1. CuC2NH2Br [P-1, no. 2]: vdW-DF-cx theoretical lowest direct bandgap 1.145 eV
2. IrRu3 [P63/mmc, no. 194]: r2SCAN calculated density 15.06 g/cm3, ⟨dNN⟩ 2.652 angstrom, unit-cell parameter a 5.425 angstrom, cell parameter along the c axis 4.287 angstrom, ⟨dNN⟩ (Ir site, 12-fold coordination) 2.686 angstrom
3. SrMg2Sn2 [I4/mmm, no. 139]: HISS (remark: without LO-TO splitting) top zone-centre optical mode 287 1/cm
4. RuRh4Ga5 [P4/mmm, no. 123], with the lattice vectors of RuRh4Al5: HSEsol theoretical electronic band gap 0.00 eV
5. ordered ZnSe0.8Te0.2 [I-4m2, no. 119], +2% biaxial strain in (100), no Poisson relaxation: HSE06 theoretical electronic band gap 1.74 eV
6. tetragonal barium lead oxide [I4/mcm, no. 140], (100) biaxial strain, ε = -1%: PBE0 volume per atom 15.3 Å³ per atom [observed: unstrained BaPbO3 (C2/m): volume = 15.47 Å³/atom (diffraction)]
7. CaCuIn2 [Cmcm]: HISS mean density of states in a window of roughly ±0.2 eV centred on EF 0.247 states/eV per atom
8. YCu4Ga [Cmmm, no. 65]: LDA mean density of states in a window of roughly ±0.2 eV centred on EF 0.467 states/eV per atom
9. SrSnSO6 [P312, no. 149]: PBEsol G_VRH 51.36 GPa, isotropic Young's modulus in the Voigt–Reuss–Hill (VRH) scheme 133.6 GPa, single-crystal elastic constant C11 250.3 GPa, single-crystal elastic constant C12 126.2 GPa, single-crystal elastic constant C13 53.73 GPa
10. magnesium hafnate [R-3, no. 148]: HSE06+BSE Eb^exc of the direct-exciton ground state 0.992 eV, energy of the lowest optically active exciton 5.828 eV, refractive index at λ = 589 nm from the Bethe–Salpeter equation 2.033
11. In5GaAs2Sb4 [Cm, no. 8]: HSE06 formation energy per atom -0.26 eV atom⁻¹
12. SrPdCu2 [R-3m, no. 166]: MACE-MPA-0 (machine-learned potential) G_VRH 20.75 GPa, isotropic Young's modulus in the Voigt–Reuss–Hill (VRH) scheme 55.30 GPa, single-crystal elastic constant C11 120.8 GPa, single-crystal elastic constant C12 64.97 GPa, single-crystal elastic constant C13 16.97 GPa, single-crystal elastic constant C33 82.69 GPa
13. AgBSe2 [Cc]: HSE06 theoretical lowest direct bandgap 2.370 eV
14. CaAg5Si [P4/mmm, no. 123], with the lattice vectors of CaPd5Si: r2SCAN phonon-limited basal-plane resistivity at room temperature 9.405 μΩ-cm, phonon-limited electrical resistivity ρc at room temperature 11.29 μΩ-cm, dimensionless electron–phonon coupling λel-ph 0.340, mean free path le of conduction electrons at room temperature 11.81 nm
15. MnTe [Cmc21], -1.2% biaxial strain in the (100) plane: PBEsol first-shell Te bond distance (max.) 2.658 angstrom, strain component in the direction normal to (100) 1.420 %
16. Ca2PdSn [P4/mmm, no. 123]: r2SCAN+SOC volume per atom 24.6 Å³ per atom
17. L12 FePd3, pressure: 7.5 GPa: r2SCAN+rVV10 net magnetization 1.10 μB/atom [observed: FePd3 (Pm-3m) at ambient pressure: saturation moment per atom = 1.09 μB (experimental moment per formula unit)]
18. Ti3AuN [Pm-3m, no. 221]: r2SCAN net magnetization 0.21 μB/atom
19. Mg2Hg2S3Se [R3m], -3% biaxial strain in the (11-20) plane: MACE-MPA-0 (machine-learned potential) strain energy per atom 10.73 meV per atom, direction-averaged in-plane stress σip (positive for tension) -2.162 GPa
20. La2CdO2 [I4/mmm]: HSE06 mean density of states in a window of roughly ±0.2 eV centred on EF 0.445 states/eV per atom, G_VRH 24.47 GPa, isotropic Young's modulus in the Voigt–Reuss–Hill (VRH) scheme 63.90 GPa, single-crystal elastic constant C11 113.8 GPa, single-crystal elastic constant C12 42.92 GPa, single-crystal elastic constant C13 36.08 GPa
21. tellurium disulfide [C2, no. 5], pressure: 4 GPa: PBEsol on HSE06 bands + SOC directionally averaged electron mobility at room temperature 275.1 cm²/(V s), hole mobility at room temperature averaged over x, y and z 190.3 cm²/(V s)
22. In2S2Te [Cc]: PET-OMat-S (machine-learned potential) bulk elastic modulus 12 GPa
23. Cd7S4Te3 [Imm2, no. 44]: SOGGA me* 0.08 m₀
24. cubic perovskite BaMoO3: HSE06 mean density of states in a window of roughly ±0.4 eV centred on EF 0.321 states/eV per atom
25. Ga2B4As3Sb3 [P3m1, no. 156]: PET-MAD-S 1.6 (machine-learned potential) wavenumber of the lowest-lying optical phonon at the Brillouin zone centre (negative if imaginary) 49.53 1/cm
26. Cs2Rb2BeAsP [R3m, no. 160], +2.25% biaxial strain in (0001), no Poisson relaxation: r2SCAN ⟨dNN⟩ 2.957 angstrom, minimum first-shell distance around P 1.989 angstrom, first-shell P bond distance (max.) 1.989 angstrom
27. Ba2TiPtO6 [Fm-3m, no. 225]: LDA bulk elastic modulus 199 GPa
28. anti-CdI2-type dititanium monoxide, applied [11-20]–[1-100] shear of +1.5%: rVV10 theoretical electronic band gap 0.00 eV
29. ordered ScTe0.5S0.5 [P63/mmc, no. 194]: PBEsol bulk elastic modulus 90 GPa
30. Sc2LaSi6 [P6/mmm, no. 191]: PET-OMat-S (machine-learned potential) (remark: without LO-TO splitting) top zone-centre optical mode 468 1/cm
31. RbLiHgF6 [P312, no. 149]: vdW-DF-C09 single-crystal elastic constant C33 34.32 GPa, single-crystal elastic constant C44 14.18 GPa, Poisson's ratio (Hill) 0.383, polycrystalline P-wave velocity 2.966 km/s, polycrystalline transverse sound velocity 1.293 km/s, θD from elastic constants 168.8 K
32. CdHg2Zn3Te6 [P3m1]: HSE06 theoretical lowest direct bandgap 0.817 eV